First-principles data

DFT (PBEsol) run on InGa4AlN6 (Cm), -1% biaxial strain in the (010) plane finished: mean atomic volume = 11.7 Å³/atom
DFT (PBE) run on Ba2HgO4Zn (P4/mmm, #123), -2% biaxial strain in the (001) plane finished: a-axis length = 3.968 Å, c lattice constant = 9.538 Å, ρ = 6.686 g/cc, avg. NN distance rNN = 2.180 Å, shortest Hg nearest-neighbour distance = 2.015 Å, distance from mercury to the furthest atom in its first coordination sphere = 2.015 Å
DFT (PBE) run on Ti3SiO8 (R-3) finished: calculated lowest direct band-gap energy E_dir = 2.059 eV
PET-OMat-S (machine-learned potential) run on InTe (Fm-3m, #225), -3.6% biaxial strain in the (001) plane finished: total energy per atom referenced to zero strain = 23.78 meV/atom, mean biaxial stress (tension positive) = -3.779 GPa
WC run on GaN4ScY2 (P4mm, #99) finished: CBM effective mass = 0.20 mₑ
optB88-vdW run on AlTaSe4 (P-6m2) (remark: doubtful) finished: density of electronic states g(E) within roughly 0.4 eV on either side of the Fermi level = 0.752 states/eV per atom
r2SCAN+rVV10 run on Mo2N7W5 (P-6m2, #187), +1.5% shear strain between [0001] and [11-20] finished: density of electronic states g(E) within roughly 0.4 eV on either side of the Fermi level = 0.506 states/eV per atom
PET-MAD-S 1.6 (machine-learned potential) run on ClLuO3Ti (C2/m, #12), +0.8% biaxial strain in the (010) plane finished: mean atomic volume = 14.6 Å³/atom
DFT-LDA run on C4Cr4TiV (C2/m, #12), on the lattice of Cr4HfVC4 finished: net magnetic moment μ = 0.00 μ_B/atom
DFT (PBE) run on AgCuNi4Sn2 (R-3m, #166), +1.6% biaxial strain in the (0001) plane finished: strain perpendicular to the (0001) plane = -1.123 %
vdW-DF-cx run on Au2Mn (I4/mmm, #139), +1.6% biaxial strain in the (001) plane finished: density of electronic states g(E) within roughly 0.2 eV on either side of the Fermi level = 0.319 states/eV per atom, mean Fermi speed = 8.002 10⁵ m/s, spin polarisation near the Fermi level = -4.94 %, largest local magnetic moment (spin contribution) = 3.859 μB, total energy per atom referenced to zero strain = 4.760 meV/atom, mean biaxial stress (tension positive) = 2.880 GPa; vs experimental value: unstrained Au2Mn (I4/mmm): ordered moment = 3.6 μB (powder, for Mn, 0 K, neutron diffraction)
DFT (PBE) run on CdCs2I6Sn (P4/m, #83), +1.5% biaxial strain in the (100) plane finished: c lattice constant = 6.448 Å, ρ = 4.466 g/cc, avg. NN distance rNN = 3.255 Å, shortest Sn nearest-neighbour distance = 3.166 Å, distance from tin to the furthest atom in its first coordination sphere = 3.224 Å, strain perpendicular to the (100) plane = -1.618 %
r2SCAN meta-GGA run on Ba2LaO6Sb (Fm-3m, #225) finished: mean atomic volume = 16.3 Å³/atom
DFT (PBE) run on In2N5Sc3 (R-3m, #166) finished: Voigt–Reuss–Hill shear modulus = 108.5 GPa, E_VRH = 271.8 GPa, elastic constant C11 = 367.1 GPa, elastic constant C12 = 103.8 GPa, elastic constant C13 = 88.64 GPa
DFT (PBE) run on NbRh (Pmma, #51) finished: mean atomic volume = 16.1 Å³/atom; vs experimental value: volume = 15.25 Å³/atom (diffraction)
PET-OMAD-S (machine-learned potential) run on InGa3Al2As6 (P3m1), -1% biaxial strain in the (11-20) plane finished: mean atomic volume = 23.4 Å³/atom